DFT-PBE run on AlB2-type B2Zr, +3.6% strain applied along the [11-20] axis finished: calculated electronic band gap = 0.00 eV
rev-vdW-DF2 run on PbS (Cmcm) finished: formation enthalpy = -0.63 eV/atom [measured: PbS (galena, Fm-3m): formation enthalpy -24 kcal/mol (298 K)]
DFT-PBE run on PtPd2NiSi4 (Pm), +2% biaxial strain in the (001) plane, other dimensions held finished: calculated electronic band gap = 0.00 eV
HSE06@PBE run on As2S6SnTl2 (P-3), +1.5% uniaxial deformation along [0001], cell otherwise fixed finished: calculated direct band gap = 1.796 eV [measured: unstrained As2S6SnTl2 (P-3): band gap 1.68 eV (powder, diffuse reflectance)]
WC run on Ir6NbW (P-6m2), -2% strain applied along the [0001] axis finished: density of electronic states g(E) within roughly 0.2 eV on either side of the Fermi level = 0.421 states/eV per atom
DFT (LDA) run on Fe2Co2Pd (I4mm), +2.25% biaxial strain in the (100) plane finished: largest atomic spin magnetic moment = 2.664 μB, total energy per atom referenced to zero strain = 11.31 meV atom⁻¹, average in-plane normal stress (+ tensile, − compressive) = 7.006 GPa
DFT-PBE run on HfN4NbRuTi (P2/m) finished: formation enthalpy = -1.15 eV/atom
MACE-MPA-0 (machine-learned potential) run on Co3IrSi4 (R3), -3% (0001) biaxial strain finished: lowest q = 0 optical phonon frequency ν_opt (minus sign if imaginary) = 140.9 1/cm